formula & symmetry & case & theory & calculated VBM–CBM gap [eV] & observed \\
\hline
galena (PbS) & Fm-3m & (110) surface plane, 12.5 Å thick layer & GGA-PBEsol & 0.94 & bulk PbS (Fm-3m): band gap 0.4 eV (bulk) \\
BeFeCoSi & F-43m & - & GGA-PBEsol & 0.00 & - \\
AlGaO3 & R3c & (11-20) surface plane, 9.7 Å thick layer & HSE06@PBE & 4.12 & AlGaO3 (alloy, R-3c): band gap 6.45 eV (film, XPS energy-loss onset) \\
BaPbSr2Ti4O12 & P4/mmm & - & HSE & 3.18 & - \\
CaHfPt2 & Amm2 & (010) surface plane, 8.5 Å thick layer & GGA-PBEsol & 0.00 & - \\
ScAlO3 & R3c & (11-20) surface plane, 5.1 Å thick layer & GGA-PBE & 3.65 & - \\
TaPO5 & - & (100) film, slab thickness of about 10 Å, indexed in the ordered cell, O atoms nearest the surface replaced with Se & HSE06@PBE & 2.04 & - \\
FeSe & P63/mmc & (10-10) surface plane, 12.9 Å thick layer & GGA-PBEsol & 0.00 & - \\